[r2SCAN+rVV10] CsCl-type RhGa: volume = 13.4 Å³ per atom [measured: volume 13.55 Å³/atom (diffraction)]
[PBE] cubic Laves phase NbCr2: volume = 14.0 Å³ per atom [measured: volume 14.13 Å³/atom (diffraction)]
[AM05] Tl3CuNb2Se12 (P21/c) (remark: it relaxed far from the starting structure): volume = 27.5 Å³ per atom [measured: volume 26.09 Å³/atom (175 K, diffraction)]
[BLYP] Na2Ti6O13 (C2/m): volume = 12.8 Å³ per atom [measured: volume 12.20 Å³/atom (diffraction)]
[PBE0] Fe2(SeO3)3 (P63/m): volume = 14.7 Å³ per atom [measured: volume 14.04 Å³/atom (293 K, diffraction)]
[r2SCAN0] SrMg3SiN4 (I41/a): volume = 12.3 Å³ per atom [measured: volume 12.40 Å³/atom (293 K, diffraction)]
[optB88-vdW] carlinite (Tl2S): volume = 30.6 Å³ per atom [measured: volume 28.91 Å³/atom (diffraction)]
[PBE+D3] KBiSe2 (R-3m): volume = 29.8 Å³ per atom [measured: volume 30.22 Å³/atom (298 K, diffraction)]
[r2SCAN+D3] Zr5Pb3 (P63/mcm): volume = 23.2 Å³ per atom [measured: volume 23.04 Å³/atom (diffraction)]
[r2SCAN+D4] apatite Ca5(PO4)3F: volume = 12.3 Å³ per atom [measured: volume 12.47 Å³/atom (diffraction)]
[LAK] magnetite (Fe3O4) (Fd-3m): volume = 10.8 Å³ per atom [measured: volume 10.57 Å³/atom (diffraction)]
[r2SCAN0] antifluorite K2Se: volume = 37.5 Å³ per atom [measured: volume 37.69 Å³/atom (diffraction)]
[optB86b-vdW] Fe2Ge3 (P-4c2): volume = 13.5 Å³ per atom
[HSE06] α-Ti (P63/mmc): volume = 17.2 Å³ per atom [measured: volume 17.66 Å³/atom (diffraction)]
[B3LYP] Ba4Ru3O10 (Cmce): volume = 15.3 Å³ per atom
[vdW-DF-cx] B2 ErAu: volume = 21.7 Å³ per atom [measured: volume 22.08 Å³/atom (diffraction)]
[rev-vdW-DF2] LaNi12B6 (Cmc21): volume = 10.3 Å³ per atom [measured: volume 10.37 Å³/atom (diffraction)]
[revPBE] RbCuZrSe3 (Cmcm): volume = 27.3 Å³ per atom
[LAK] GdC2 (I4/mmm): volume = 14.9 Å³ per atom
[vdW-DF2] α-SnO (P4/nmm): volume = 21.6 Å³ per atom [measured: volume 17.48 Å³/atom (diffraction)]
[BLYP] Heusler Ni2NbGa: volume = 14.0 Å³ per atom
[optB86b-vdW] EuB6 (Pm-3m): volume = 10.2 Å³ per atom [measured: volume 10.51 Å³/atom (diffraction)]
[SCAN] chalcopyrite ZnSnAs2 (I-42d): volume = 25.1 Å³ per atom [measured: volume 25.04 Å³/atom (diffraction)]
[HSEsol] Sn2P2Se6 (P21/c): volume = 25.2 Å³ per atom [measured: volume 25.25 Å³/atom (diffraction)]